Simulation summary

According to HSE, In$_{2}$La$_{2}$Se$_{5}$TeZn$_{2}$ [No. 6] has a mean atomic volume of 32.1 Å^3/atom.
According to GGA-PBEsol, AlGa$_{3}$In$_{6}$P$_{10}$ [No. 5] (remark: doubtful: it relaxed to a cell whose proportions differ from the given one's by over 8%) has a mean atomic volume of 23.2 Å^3/atom.
According to r²SCAN, MgHgCd2S4 [Cm] has a mean atomic volume of 24.9 Å^3/atom.
At the r2SCAN+rVV10 level, Hf3ZrO2 [C2/m] shows a mean atomic volume of 15.3 Å^3/atom.
According to HSE, MgZr2In [P4/mmm] has a mean atomic volume of 21.8 Å^3/atom.
According to r²SCAN, Al$_{2}$In$_{3}$N$_{2}$P$_{3}$ [No. 44] has a mean atomic volume of 19.0 Å^3/atom.
At the TM level, La3Al2Tl2Sn2 [Cm] shows a mean atomic volume of 27.3 Å^3/atom.
At the GGA-PBEsol level, CoGe$_{4}$La$_{2}$Pt [No. 38] shows a mean atomic volume of 19.6 Å^3/atom.
At the rev-vdW-DF2 level, Bi$_{2}$GeTe$_{4}$ [No. 8] shows a mean atomic volume of 33.2 Å^3/atom. In the lab, Bi2GeTe4 (R-3m) shows a volume of 29.61 Å³/atom (diffraction).
At the EAM (force field) level, Ta6Cu3Pd [Amm2] shows a mean atomic volume of 16.2 Å^3/atom.
According to HSE, Ca$_{3}$O$_{5}$S [No. 44] has a mean atomic volume of 14.5 Å^3/atom.
According to GGA-PBEsol, AuPd$_{8}$ [No. 12] has a mean atomic volume of 14.8 Å^3/atom.
At the BEEF-vdW level, Ge$_{3}$SSe$_{3}$Sn [No. 38] shows a mean atomic volume of 25.1 Å^3/atom.
According to GGA-PBEsol, half-Heusler AsCdNa has a mean atomic volume of 23.0 Å^3/atom. When AsCdNa (Pnma) is measured, the volume is 22.71 Å³/atom (diffraction).
At the GGA-PBEsol level, Ti4Ge2SnPb [P2/m] shows a mean atomic volume of 19.0 Å^3/atom.
At the r²SCAN level, C2SiGe5 [Pm] shows a mean atomic volume of 16.6 Å^3/atom.